Computed values

formula & space group & system & measured & method & remark & result \\
\hline
RuCoAl$_{2}$ & P4/mmm & 6 GPa & - & PW91 & - & DOS near E$_{F}$ (about ±0.2 eV) 0.505 states/eV per atom; ⟨v$_{F}$⟩ 4.245 10⁵ m/s \\
rock-salt ytterbium monoselenide & Fm$\bar{3}$m & +3% biaxial strain in (001), no Poisson relaxation & - & DFT (PBE) & - & ΔE vs. the undeformed cell 18.57 meV/atom; average in-plane normal stress (+ tensile, − compressive) 3.566 GPa \\
Zr$_{2}$TiSnS$_{8}$ & C2/m & C2/m ordering, 33% unlike pairs & - & PET-OMat-S+D3(BJ) (machine-learned potential) & - & ΔE$_{f}$ -1.28 eV per atom \\
Ge$_{8}$SSe$_{7}$ & Cm & +1.6% biaxial strain parallel to (001) & - & DFT-LDA & - & CBM effective mass 0.26 m₀ \\
tin dioxide (SnO$_{2}$) & P6$_{3}$/mmc & - & SnO2 (P42/mnm): volume = 11.92 Å³/atom (diffraction) & DFT (PBE) & - & volume 30.6 A^3/atom \\
Ge$_{2}$Ga$_{2}$Te$_{5}$ & Cm & - & - & DFT (PBE) & - & volume 28.9 A^3/atom \\
zinc-blende GaAs & F-43m & +1% biaxial strain in the (110) plane & unstrained GaAs (zinc blende, F-43m): electron mass = 0.067 m_e (0 K) & TASK & - & CBM effective mass 0.07 m₀ \\
MgZnO$_{2}$ & P$\bar{4}$m2 & -3% biaxial strain parallel to (001) & - & DFT-LDA & - & static dielectric constant 6.9 \\
CuPt-ordered GaAlAs$_{2}$ & - & -1.5% axial strain in the [0001] direction & - & DFT (PBEsol) & - & lattice parameter along the a axis 4.036 Å; lattice constant c 19.40 Å; D$_{calc}$ 4.489 g/cm^3; mean nearest-neighbour (NN) spacing 2.446 Å; distance from arsenic to the closest atom in its first coordination shell 2.442 Å; longest As bond length in the first coordination shell 2.464 Å \\
TiMoN$_{2}$ & P4/mmm & - & - & WC & - & DOS near E$_{F}$ (about ±0.2 eV) 0.567 states/eV per atom; ⟨v$_{F}$⟩ 5.505 10⁵ m/s \\
HfZrTi2O8 & P422 & -4.5% uniaxial strain along [110] & - & SCAN & doubtful & CBM effective mass 3.51 m₀ \\
HfZr$_{2}$Ti$_{2}$N$_{5}$ & Immm & +0.5% biaxial strain parallel to (001) & - & DFT (PBEsol) & - & volume 10.9 A^3/atom \\
α-cristobalite silica & P4$_{1}$2$_{1}$2 & - & volume = 14.11 Å³/atom (10 K, diffraction) & SevenNet-0+D3(BJ) (machine-learned potential) & - & volume 13.9 A^3/atom \\
NbMo2ReS8 & P3m1 & +3% biaxial strain in the (0001) plane & - & rev-vdW-DF2 & - & lattice parameter along the a axis 3.317 Å; lattice constant c 23.93 Å; D$_{calc}$ 5.296 g/cm^3; mean nearest-neighbour (NN) spacing 2.443 Å; distance from rhenium to the closest atom in its first coordination shell 2.404 Å; longest Re bond length in the first coordination shell 2.413 Å \\
indium monosulfide (InS) & R3m & - & - & PBE+D3(BJ) & - & elastic stiffness coefficient c$_{33}$ 35.26 GPa; elastic stiffness coefficient c$_{44}$ 11.25 GPa \\
PtLiSb$_{3}$ & I4mm & - & - & PBE+D3(BJ) & - & D$_{calc}$ 9.195 g/cm^3; mean nearest-neighbour (NN) spacing 2.793 Å; lattice parameter along the a axis 3.530 Å; lattice constant c 16.45 Å; avg. NN distance at the Li site (9 neighbors) 2.830 Å \\
GePb$_{4}$ & R$\bar{3}$m & - & - & MACE-MPA-0 (machine-learned potential) & - & elastic stiffness coefficient c$_{44}$ 5.54 GPa \\
Ni3S2 & R32 & -2.4% uniaxial strain along [11-20], other dimensions held & - & DFT (PBEsol) & - & DOS near E$_{F}$ (about ±0.2 eV) 0.374 states/eV per atom; ΔE vs. the undeformed cell 6.106 meV/atom; uniaxial stress (tension positive) -6.217 GPa \\
zirconium silicate (ZrSiO$_{4}$) & Imm2 & - & ZrSiO4 (I41/amd): formation enthalpy = -2024 kJ/mol (298 K, NIST-JANAF thermochemical tables) & SevenNet-0+D3(BJ) (machine-learned potential) & - & ΔE$_{f}$ -2.94 eV per atom \\
CoPt$_{2}$Cu & I$\bar{4}$m2 & - & - & EAM (force field) & - & compression modulus 220 GPa \\
Cu$_{3}$PTe$_{4}$ & I$\bar{4}$2m & - & - & MACE-MPA-0 (machine-learned potential) & - & ΔE$_{f}$ -0.04 eV per atom \\
Hf$_{3}$Zr$_{3}$Ti$_{2}$O$_{16}$ & C2 & -0.5% biaxial strain parallel to (010) & - & DFT (PBE) & - & ΔE vs. the undeformed cell 0.706 meV/atom; average in-plane normal stress (+ tensile, − compressive) -1.755 GPa \\
PbSn$_{2}$O$_{3}$ & P2$_{1}$/m & - & - & DFT (PBE) & - & theoretical energy band gap 0.75 eV \\
FeB-type MnB & Pnma & +1% uniaxial strain along [100] & unstrained MnB (Pnma): volume = 8.59 Å³/atom (300 K, diffraction) & DFT (PBE) & - & volume 8.4 A^3/atom \\
Ge$_{3}$Hf$_{3}$N$_{8}$ & Imm2 & - & - & DFT (PBE) & - & CBM effective mass 0.21 m₀ \\
NbW$_{4}$ & C2/m & - & - & DFT (PBE) & - & D$_{calc}$ 16.71 g/cm^3; mean nearest-neighbour (NN) spacing 2.751 Å; lattice parameter along the a axis 13.22 Å; lattice constant b 4.532 Å; lattice constant c 2.774 Å; β angle of the conventional unit cell 98.04 ° \\
molybdenum (Mo) & Im$\bar{3}$m & - & bulk modulus = 272.5 GPa (300 K) & DFT (PBE) & - & compression modulus 257 GPa \\
In$_{2}$AsSb & P$\bar{4}$m2 & in the In$_{2}$PSb lattice & - & PET-OMAD-S (machine-learned potential) & without LO-TO splitting & highest optical phonon frequency at Γ 217 1/cm \\
rock-salt HfC & Fm-3m & - & - & DFT (PBEsol) & - & density of states at the Fermi energy 0.151 states/eV per atom; ⟨v$_{F}$⟩ 5.982 10⁵ m/s \\
potassium lutetium sulfide (KLuS$_{2}$) & R$\bar{3}$m & +1.5% biaxial strain parallel to (10$\bar{1}$0) & - & r2SCAN meta-GGA & - & ΔE vs. the undeformed cell 3.496 meV/atom; average in-plane normal stress (+ tensile, − compressive) 1.478 GPa \\
K$_{5}$NaSe$_{3}$ & P$\bar{6}$2m & 3 GPa & - & DFT (PBE) & - & volume 31.2 A^3/atom \\
Au$_{3}$Cu$_{3}$Sn$_{2}$ & P$\bar{6}$m2 & +1% biaxial strain parallel to (0001) & - & r2SCAN meta-GGA & - & volume 17.1 A^3/atom \\